Computed values

Al₂In₃NP₄ (R3m) by PET-OMat-S (machine-learned potential) → C44 32.48 GPa
NaTi2CP (P4mm) by rSCAN → atomic volume 19.1 A^3/atom
Co₃Mn₃Pd (R3) by PET-OMat-S (machine-learned potential) → atomic volume 11.8 A^3/atom
InNaO₈Re₂ (I-4) by SevenNet-l3i5 (machine-learned potential) → lowest zone-center optical phonon frequency (negative if imaginary) -29.84 cm^-1
Na3SbS4 (I-43m), at 0.5 GPa by PET-MAD-S 1.6 (machine-learned potential) → atomic volume 22.5 A^3/atom; vs expt.: Na3SbS4 (P-421c) at ambient pressure: volume 23.39 Å³/atom (diffraction)
Pt2PdNiSi4 (Pm) by DFT-PBE → a-axis length 5.505 Å, unit-cell edge length b 3.544 Å, c 5.952 Å, D_calc 9.546 g cm⁻³, ⟨dNN⟩ 2.392 Å, cell angle beta (conventional cell) 90.26 deg
high quartz (silica), +2.4% (0001) biaxial strain by non-SCC DFTB (tight binding) → atomic volume 13.2 A^3/atom; vs expt.: unstrained SiO2 (P6222): volume 13.23 Å³/atom (diffraction)
Sr2TiPbO6 (Fm-3m) by MACE-MPA-0 (machine-learned potential) → formation energy -2.52 eV/atom